Simulation summary

## Mg2Zn3S3Se2 (R3m)
PBE results
ΔHf: -0.97 eV/atom

## rhombohedral Zn2ScAl3O8 (R-3m), -0.8% (0001) biaxial strain
PBEsol results
mean atomic volume: 10.0 A^3/atom

## rhombohedral ordered Sn0.75Si0.25O2 (R-3)
PBE results
hole effective mass (harmonic mean over directions): 2.421 m₀
Voigt–Reuss–Hill shear modulus: 107.7 GPa
isotropic Young's modulus in the Voigt–Reuss–Hill (VRH) scheme: 276.4 GPa
C11: 384.6 GPa
C12: 157.8 GPa

## triclinic YScN2 (P-1)
PET-MAD-S 1.6+D3(BJ) (machine-learned potential) results
bulk elastic modulus: 164 GPa

## demicheleite-(Cl) (BiSCl) (Pnma)
r2SCAN+D3(BJ) results
hole effective mass (harmonic mean over directions): 0.794 m₀

## rhombohedral MgCdGe2O6 (R3)
PBE results
mass per unit volume: 5.739 g/cm3
mean NN distance: 1.953 Å
cell length a: 5.117 Å
unit cell dimension c: 14.47 Å
average nearest-neighbor distance at the 6-coordinate Ge site: 1.941 Å

## orthorhombic PtAg2H2 (Immm), uniaxial [010] strain of -0.75%
PBEsol results
theoretical bandgap: 0.00 eV

## cubic BaSrZrSnO6 (F-43m), uniaxial [001] strain of +1.5%
PBEsol results
theoretical bandgap: 4.20 eV

## monoclinic Li2NiZrO4 (C2/m), uniaxial [010] strain of -0.8%
PBE results
cell length a: 10.07 Å
b-axis length: 3.115 Å
unit cell dimension c: 5.186 Å
mass per unit volume: 4.717 g/cm3
mean NN distance: 2.060 Å
smallest first-neighbour distance of nickel: 2.125 Å

## orthorhombic ZrMo2NbN4 (Cmmm)
PBEsol results
mass per unit volume: 8.589 g/cm3
mean NN distance: 2.169 Å
cell length a: 6.172 Å
b-axis length: 8.730 Å
unit cell dimension c: 3.100 Å
average nearest-neighbor distance at the 6-coordinate Mo site: 2.186 Å

## orthorhombic Pb2ZrSnO6 (Pmm2)
PBEsol results
mass per unit volume: 8.494 g/cm3
mean NN distance: 2.129 Å
cell length a: 4.109 Å
b-axis length: 8.174 Å
unit cell dimension c: 4.193 Å
average nearest-neighbor distance at the 4-coordinate Pb site: 2.571 Å

## orthorhombic Al2O3 (Pnnm), at 8 GPa
r²SCAN results
remark: doubtful
hole effective mass (harmonic mean over directions): 2.351 m₀

## Ga2Al3N4As (Imm2)
LDA results
mean atomic volume: 12.5 A^3/atom

## tetragonal MnCo7 (P4/mmm)
PET-OMat-S (machine-learned potential) results
ΔHf: 0.04 eV/atom

## hexagonal ordered Sn0.5Si0.5C (P-6m2)
LDA results
remark: doubtful
hole effective mass (harmonic mean over directions): 0.569 m₀

## LaYH6O6 (P-6), +2.4% biaxial strain in the (0001) plane
MS2 results
mean atomic volume: 9.6 A^3/atom

## In4P2AsSb (C2)
PBE results
mean atomic volume: 29.6 A^3/atom

## CoC2N2S2, freestanding sheet, +6% in-plane uniaxial strain perpendicular to the shortest lattice vector
r²SCAN results
remark: doubtful
valence band maximum below the vacuum level: 6.12 eV

## monoclinic SrCaZn4Bi4 (P2/m)
SevenNet-l3i5 (machine-learned potential) results
Voigt–Reuss–Hill shear modulus: 7.33 GPa
isotropic Young's modulus in the Voigt–Reuss–Hill (VRH) scheme: 20.43 GPa

## hexagonal Pd2Si (P-62m), -3% (0001) biaxial strain
PBEsol results
DOS near EF (about ±0.2 eV): 0.221 states/eV per atom

## tetragonal ordered Cd0.5Zn0.5O (P-4m2), +1.5% [110]/[001] shear strain
LDA results
remark: without LO-TO splitting
highest-frequency Γ mode without LO–TO splitting: 518 cm⁻¹

## diamond cubic Si
PBE results
remark: without LO-TO splitting
highest-frequency Γ mode without LO–TO splitting: 501 cm⁻¹
expt.: highest zone-centre phonon 520.9 cm⁻¹ (Raman)

## orthorhombic CsRbSiBrI5 (Imm2), +0.8% (001) biaxial strain
r²SCAN results
remark: doubtful
hole effective mass (harmonic mean over directions): 0.915 m₀

## tetragonal Ga2NAs (P-4m2)
PBE0 results
remark: doubtful: the run may have ended in a false, metastable or unconverged electronic or spin state
theoretical min. direct gap: 0.678 eV